First-principles data

| Compound | Space group | Case | Method | Remark | Computed energy band gap [eV] | measured |
|---|---|---|---|---|---|---|
| AlGa | R3̄m | (0001) biaxial strain, ε∥ = -1.5%, ε⊥ = 0 | DFT-r2SCAN | - | 0.0 | - |
| Mg₂Zn₂S₃Te | R3m | - | HLE16 | - | 1.5 | - |
| Ca₃Ag₂Sn₂As₄ | P3̄m1 | (0001) in-plane biaxial strain of +1% | DFT-HSE06 | - | 0.0 | - |
| TaMo₂S₄ | C2/m | - | SCAN | - | 0.0 | - |
| alpha-PbO2-type SnO₂ | Pbcn | - | DFT-PBEsol | - | 1.2 | SnO2 (Pbcn): band gap = 3.74 eV (film, optical transmission) |
| C₆H₁₀Cl₄N₄Sn | P1̄ | under 2 GPa pressure | HSE06+D3 | - | 2.3 | - |
| MoWIr₄Cd₂ | P4/mmm | - | DFT-r2SCAN | - | 0.0 | - |
| PbAg₂S₂ | I4₁/amd | - | DFT-HSE06 | - | 1.8 | - |
| BiTaO4 | P2/c | - | DFT-r2SCAN | - | 3.1 | BiTaO4 (P-1): band gap = 2.77 eV (powder, UV-visible diffuse reflectance) |
| La₂PdAs₂ | P6₃/mmc | (0001) in-plane biaxial strain of +3% | DFT-r2SCAN | doubtful: the gap is so narrow that the bands may be crossed or inverted | 0.0 | - |
| Sn₃SiS₄Se₄ | P2/m | - | PBE0 | - | 2.1 | - |
| ScVCr₂O₆ | R3 | - | DFT-HSE06 | not the ground state | 3.2 | - |
| Sc₆As₄TeS | C2/m | - | HSEsol | - | 0.0 | - |
| C6Al2Cl10N2S4 | P-1 | at 6 GPa | HISS | - | 1.7 | - |
| ZrMo₂O₈ | P3̄m1 | +1% [11̄00] uniaxial strain | HSE06+D3 | - | 4.7 | - |
| Mg₂CdSn₃O₆ | Cm | [100]–[010] shear strain: +6.75% | HSE06+D3 | - | 2.5 | - |